With PET-OMat-S (machine-learned potential), we obtain for Cs2InCl5 (P4/mmm) (-1% uniaxial strain along [100]) an E$_{strain}$ of 0.194 meV atom⁻¹ and a uniaxial stress (tension positive) of -0.163 GPa.
Calculations on monoclinic C$_{10}$H$_{22}$Cl$_{4}$Se$_{2}$Sn (C2/c) (at 1 GPa) with r2SCAN+D3(BJ) (remark: doubtful) yield a hole effective mass m$_{h}$* harmonically averaged over directions of 5.630 m_e.
With HSE06, we obtain for trigonal CaBAsO$_{5}$ (P3$_{1}$21) an a-axis length of 6.833 Å, a unit cell dimension c of 6.903 Å, a volumetric mass density of 3.673 g/cm³ and a mean nearest-neighbor separation of 1.649 Å. Experimentally, CaBAsO5 (hexagonal) has a density of 3.7 g/cm³.
Calculations on cubic Cu$_{2}$Sn$_{3}$Pb (Pn-3m) with HSE06 yield a theoretical bandgap energy of 0.0 eV.
With PBEsol, we obtain for orthorhombic TaTiCo$_{3}$Al$_{3}$ (Pmm2) a frequency of the lowest Γ-point optical mode (negative values denote imaginary frequencies) of 46.13 cm^-1.
Calculations on hexagonal Xe (xenon) (P6$_{3}$/mmc) with r2SCAN+D4+SOC yield an energy relative to the face-centred cubic (fcc) structure of 0.00 meV atom⁻¹.
With r2SCAN, we obtain for Ga2AlAs3 (Cmc21) (-1% uniaxial strain along [100]) a theoretical minimum direct energy gap of 1.347 eV.
Calculations on La2PAs (R-3m) with PBEsol yield an a-axis length of 4.272 Å, a unit cell dimension c of 20.94 Å, a volumetric mass density of 5.776 g/cm³ and a mean nearest-neighbor separation of 3.010 Å.
Calculations on Al2STe2 (Imm2) with r2SCAN yield a bulk elastic modulus of 26 GPa.
Calculations on Rb3AsS4 (I-43m) with AM05 (remark: doubtful) yield an electron effective mass of 0.97 m_e.
Calculations on rhombohedral Ag2IrI6 (No. 148) with rVV10 yield a frequency of the lowest Γ-point optical mode (negative values denote imaginary frequencies) of 32.14 cm^-1.
Calculations on triclinic C$_{2}$H$_{4}$FNS (P-1) (at 1 GPa) with HSE06+D3 (remark: doubtful: two programs disagree under rev-vdW-DF2) yield a unit cell dimension c of 7.320 Å, a minimum first-shell distance around H of 1.012 Å and a ΔV/V$_{0}$ of -8.325 %.
With PBEsol, we obtain for Te (Pm-3m) a density of states N(E) averaged over approximately E$_{F}$ ± 0.2 eV of 0.542 states/eV per atom and a mean magnitude of the group velocity on the Fermi surface of 16.31 10⁵ m/s.
With evGW0@r2SCAN, we obtain for tetragonal CaAl$_{2}$S$_{4}$ (calcium thioaluminate) (I422) a theoretical minimum direct energy gap of 5.561 eV. When CaAl2S4 (Fddd) is measured, the optical gap is 4.83 eV (at 13 K, by optical absorption, on a single crystal).
Calculations on tetragonal CsSnBr$_{3}$ (caesium tin bromide) (P4/mbm) (-1.5% biaxial strain in the (001) plane) with HSE06 yield a theoretical minimum direct energy gap of 1.047 eV, an E$_{strain}$ of 2.073 meV atom⁻¹ and a mean biaxial stress (tension positive) of -0.559 GPa.
With r2SCAN, we obtain for AgZrPO5 (C2/c) (remark: doubtful) a hole effective mass m$_{h}$* harmonically averaged over directions of 6.576 m_e.
Calculations on tetragonal FePt$_{2}$Ni (P4/mmm) (+2.25% shear strain between [110] and [001]) with HSE06 yield a theoretical bandgap energy of 0.0 eV.
With rVV10, we obtain for monoclinic C$_{18}$H$_{16}$S$_{2}$ (P2$_{1}$/c) (at 3 GPa) (remark: doubtful: the cell isn't fully relaxed) an atomic volume of 9 Å3/atom. As measured, C18H16S2 (P21/c) at ambient pressure has a volume of 10.58 Å³/atom (300 K, diffraction).
With PBEsol, we obtain for orthorhombic HfSiO$_{4}$ (hafnium(IV) silicate) (Pmmm) a frequency of the lowest Γ-point optical mode (negative values denote imaginary frequencies) of -231.3 cm^-1, an average ε$_{∞}$ of 4.449 and a direction-averaged n(0) of 2.109. When HfSiO4 (phase not stated) is measured, the electronic permittivity is 3.8.
Calculations on tetragonal SrRu$_{2}$Ge$_{2}$ (I4/mmm) with PBEsol yield an atomic volume of 19 Å3/atom.
With RPA@r2SCAN, we obtain for rhombohedral BiInS$_{3}$ (R3m) an E$_{form}$ of -0.6 eV atom⁻¹.
With PET-OMat-S (machine-learned potential), we obtain for stannite-type CZSiS (-0.8% biaxial strain in the (110) plane) an atomic volume of 18 Å3/atom. In experiments on unstrained Cu2ZnSiS4 (Pmn21), the volume is 18.26 Å³/atom (296 K, diffraction).
Calculations on trigonal GaS (gallium monosulfide) (P-3m1) with r2SCAN+D3(BJ) yield a bulk elastic modulus of 38 GPa. Measurements on GaS (P63/mmc) find a bulk modulus of 37 GPa.
With GLLB-SC, we obtain for BeZn2Se2Te (P3m1) (+2.25% biaxial strain in the (10-10) plane, other dimensions held) a theoretical bandgap energy of 1.0 eV.
With optB88-vdW, we obtain for WZn6 (Fm-3m) a Poisson's ratio (Hill) of 0.269, an aggregate compressional wave velocity V$_{P}$ of 4.801 km s⁻¹, a speed of sound (shear waves, polycrystal) of 2.700 km s⁻¹ and a θ$_{D}$ from elastic constants of 355.1 K.
Calculations on trigonal ordered Sn$_{0.5}$Ge$_{0.125}$Si$_{0.375}$ (P3m1) (at 1 GPa) with r2SCAN yield a density of states N(E) averaged over approximately E$_{F}$ ± 0.2 eV of 0.224 states/eV per atom.
With rVV10, we obtain for rhombohedral ordered MoS$_{1.5}$Se$_{0.5}$ (R3m) an atomic volume of 19 Å3/atom.
Calculations on monoclinic ordered ZnS$_{0.25}$Se$_{0.75}$ (Pc) with PET-MAD-S 1.6 (machine-learned potential) yield an E$_{form}$ of -0.9 eV atom⁻¹.
Calculations on hexagonal Sc$_{4}$SnC$_{2}$Se (P-6m2) with HSE06 yield a theoretical bandgap energy of 0.0 eV.
Calculations on B-type yttrium sesquioxide (+4.5% biaxial strain in the (010) plane) with r2SCAN yield a hole effective mass m$_{h}$* harmonically averaged over directions of 1.404 m_e, an E$_{strain}$ of 44.01 meV atom⁻¹ and a mean biaxial stress (tension positive) of 11.34 GPa.
With r2SCAN, we obtain for Mn2Au5 (C2/m) (no spin) an atomic volume of 16 Å3/atom. In the lab, Mn2Au5 (C2/m) shows a volume of 16.67 Å³/atom (diffraction).
With PBEsol, we obtain for trigonal GaAl$_{2}$Sb$_{3}$ (P3m1) an electron effective mass of 0.05 m_e.